First-principles data

Task: estimate the r2SCAN meta-GGA result for barium yttrium fluoride (BaY$_{2}$F$_{8}$) (I222).
Answer: crystallographic density D$_{x}$ 5.16 g/cm3, energy relative to competing phases 53 meV per atom and energy of cohesion 5.95 eV per atom
Experiment gives BaY2F8 (C2/m) a density of 5.08 g/cm³.

Q: What does AMSET (on r²SCAN's bands) give for ZnAg$_{2}$GeTe$_{4}$ (I$\bar{4}$)?
A: The electron mobility μ$_{n}$ in the solar cell is 2911.5 cm²/(V s) and the hole mobility in the cell is 257.5 cm²/(V s).

Task: estimate the r2SCAN meta-GGA result for Y5Sb4 (I4/m).
Answer: bulk modulus B$_{0}$ 54 GPa

Q: What does r2SCAN meta-GGA give for Mn2VGe (I4/mmm)?
A: The net magnetization is 1.2 μB/atom.

Task: estimate the PBEsol+DMFT at 600 K with a fixed double counting, paramagnetic result for VSn2 (Fddd).
Answer: band gap of the paramagnetic state from DMFT 0.0 eV, ratio of the DMFT effective mass to the band mass 1.47, Sommerfeld parameter γ per f.u. in dynamical mean-field theory (DMFT) 9.2 mJ/(mol K²), maximum root-mean-square z component of the instantaneous local moment in DMFT 2.00 Bohr magnetons and largest long-time local moment (z component, paramagnetic DMFT) 0.52 Bohr magnetons

Task: estimate the r²SCAN+rVV10 result for cesium lithium antimonide (Cs$_{2}$LiSb) (Cmcm).
Answer: average volume per atom 43 Å³ per atom

Q: What does r2SCAN meta-GGA give for IrGe2 (Fm-3m)?
A: The rutile-phase energy relative to the reference structure is 49 meV per atom.

Task: estimate the r2SCAN meta-GGA result for scandium zirconium nitride (ScZr$_{3}$N$_{4}$) (C2/m).
Answer: average volume per atom 12 Å³ per atom

Task: estimate the HSE06 hybrid DFT result for lead sulfide (PbS$_{3}$) (Aea2).
Answer: calculated minimum direct energy gap 2.13 eV and calculated electronic band gap E$_{g}$ with SOC included 1.26 eV

Q: What does r2SCAN meta-GGA give for Ho5Ni2Bi (I4/mcm)?
A: The E$_{f}$ is -0.5 eV per atom.

Task: estimate the r2SCAN meta-GGA result for Er6MnTe2 (P-62m) (remark: 4f moments left out).
Answer: net magnetization 0.1 μB/atom

Q: What does r2SCAN meta-GGA give for the (010) facet of Pd-Au compound Pd$_{2}$Au$_{5}$ (C2/c)?
A: The surface energy is 1.1 J/m2.

Q: What does AFQMC on cohesion (with the RPA's size correction) give for HgInPSe (R3m)?
A: The AFQMC cohesive energy is 2.626 eV per atom and the correlation fraction of the cohesive energy (E$_{coh}$^corr/E$_{coh}$) is 53 %.

Q: What does r2SCAN meta-GGA give for the fct PtCo (100) surface?
A: The surface energy is 2.2 J/m2.

Task: estimate the r2SCAN meta-GGA result for C2H7B7P2ICl (P21/c).
Answer: average volume per atom 14 Å³ per atom
As measured, it has a volume of 13.39 Å³/atom (150 K, diffraction).

Task: estimate the HSE06, with r²SCAN's spin-orbit correction result for Cd5TeSe4 (P3m1).
Answer: calculated bandgap of the PV cell absorber 0.58 eV
In experiments on CdSe0.8Te0.2 (alloy, P63mc), the band gap is 1.56 eV (film, optical absorption).